PBE+D3(BJ) predicts that a two-dimensional (2D) nanosheet of BiSbSe3 has a calculated lowest direct band-gap energy E_dir of 1.083 eV.
In the lab, RuAl (Pm-3m) shows a band gap of 0 eV (metallic, no gap). MS2 predicts that B2 RuAl (space group Pm-3m) has a calculated band gap Eg of 0.00 eV.